First-principles data

PBEsol+D3(BJ) run on GaAl₅P₃As₃ (space group P3m1), (0001)-plane biaxial strain: +2% finished: calculated E_gap = 1.18 eV
MACE-MPA-0 (machine-learned potential) run on Na₂Mn₂AsBi (space group P4mm) finished: bulk modulus K = 25 GPa
PET-OMAD-S (machine-learned potential) run on stannite Cu₂CdSiTe₄ (space group I4̄2m), +1.6% uniaxial strain parallel to [110] finished: V/N = 27.6 Å^3/atom
DFT-PBEsol run on Ge (space group P6₃/mmc) finished: V/N = 18.5 Å^3/atom [measured: Ge (Fd-3m): volume 22.64 Å³/atom (298 K, diffraction)]
DFT-PBE run on HgPbSTe (space group R3m) (remark: doubtful: it includes the strain energy of another functional's geometry) finished: ΔH_f = -0.31 eV per atom
DFT-PBEsol run on Ni₆AuCu₂Sn₃ (space group P3̄m1), (0001)-plane biaxial strain: -1% finished: (0001) out-of-plane strain = 0.797 %
rev-vdW-DF2 run on In₂VPO₈ (space group Amm2), +3.6% (001) biaxial strain, out-of-plane dimension fixed (remark: doubtful) finished: direction-averaged hole mass m_h (harmonic mean) = 2.621 m0
PBE+D3(BJ) run on Al₂AsBr (space group Cm) (remark: doubtful) finished: DOS near E_F (about ±0.4 eV) = 0.149 states/eV per atom